MoZn16Si15N32 (P1, No. 1)
functional: r2SCANh
remark: the magnetic order is undecided
magnetic moment per atom: 0.03 μ_B/atom

Au2Co3Ta4 (I4/mmm, No. 139), (107) facet
functional: r2SCAN meta-GGA
work function: 4.67 eV

Mg9W4Mo4O2H2N16 (P-3m1, No. 164)
functional: r2SCAN+rVV10
crystal density: 7.70 g/cm³
energy above the convex hull of competing phases: 35 meV atom⁻¹
cohesive energy per atom: 5.58 eV atom⁻¹

ThSe2 (P-3m1, No. 164)
functional: r2SCAN+rVV10
mean atomic volume: 33.3 Å^3/atom
observed: ThSe2 (Pnma): volume 25.41 Å³/atom (diffraction)

Pb3O5 (Cmce, No. 64)
functional: HSE06 hybrid DFT
theoretical band gap: 1.93 eV

Cd4Mg4Se3S5 (P-4m2, No. 115), (118) facet
functional: r2SCAN meta-GGA
VBM depth below vacuum: 6.06 eV

weberite-type NbLa3O7 (Pnma, No. 62)
functional: HSE06 hybrid DFT
theoretical band gap: 4.62 eV
observed: NbLa3O7 (phase not stated): band gap 3.9 eV (powder)

Ta2B (I4/mcm)
functional: r2SCAN meta-GGA
modulus of elasticity in shear: 193 GPa
modulus of elasticity in tension: 465 GPa